## Zr2Fe3Ge in P63/mmc, -2.4% biaxial strain in the (0001) plane
CHGNet 0.3.0 (machine-learned potential) results
volume: 15 Å³ per atom

## zinc-blende CoN, -3.6% uniaxial strain along [111]
DFT (LDA) results
volume: 9 Å³ per atom

## antifluorite Mg2Ge, at 0.5 GPa
DFT-r2SCAN results
volume: 21 Å³ per atom

## Ga2NAs in Pm
PET-OMat-S (machine-learned potential) results
volume: 17 Å³ per atom

## TaW3CN3 in Cm
DFT-PBEsol results
volume: 12 Å³ per atom

## NbZrN2 in P3m1
DFT-PBEsol results
volume: 14 Å³ per atom

## Ge4SnC3 in P3m1
DFT-PBE results
volume: 16 Å³ per atom

## Ni2AgSn in Fm-3m
DFT-PBE results
volume: 15 Å³ per atom

## LiBiHfTiO6 in F-43m, at 9 GPa
DFT-r2SCAN results
volume: 12 Å³ per atom

## CrNbO4 in I-4m2
DFT-PBEsol results
volume: 12 Å³ per atom

## Mn6IrPt in P-6m2
DFT-PBE results
volume: 12 Å³ per atom

## Ga3PO7 in R3m, +2% biaxial strain in the (0001) plane
DFT-PBE results
volume: 12 Å³ per atom
experiment: unstrained Ga3PO7 (R3m): volume 10.98 Å³/atom (293 K, diffraction)